PET-OMat-S (machine-learned potential) predicts that Zr2CrB2 (P4/mbm) (+3% biaxial strain in the (001) plane) (remark: not the ground state) has an energy relative to the unstrained cell of 22.94 meV/atom and a mean in-plane stress, positive in tension of 8.913 GPa. LDA predicts that Sc2InGaS6 (R3, #146) (remark: doubtful) has a hole mass (harmonic mean over directions) of 0.698 m_e. PBEsol+D3(BJ) predicts that Sn2PbSi (Pmm2) (+1.5% biaxial strain in the (001) plane, other dimensions held) (remark: doubtful) has a density of states within about 0.2 eV of the Fermi level of 0.150 states/eV per atom. PBEsol gives TaNbC2 (P-6m2, #187) a lowest optical phonon at the zone centre (negative if imaginary) of 207.8 cm⁻¹. SevenNet-0 (machine-learned potential) predicts that MgZnSn2O6 (R3, #146) (remark: without LO-TO splitting) has a highest zone-center phonon of 585 cm-1. HSE06@PBE gives ZrWO5 (I4mm, #107) a calculated band gap of 3.2 eV. In experiments on HfO2 (P21/c), the volume is 11.53 Å³/atom (diffraction). PBE predicts that HfO2 (Pca21) has a volume of 11 Å³/atom. In experiments on unstrained HfS2 (CdI2-type layered hexagonal, P-3m1), the band gap is 2.01 eV (single crystal, 300 K, optical absorption). HSE03 predicts that 1T-HfS2 (P-3m1) (-1% biaxial strain in the (0001) plane) has a calculated band gap of 1.4 eV.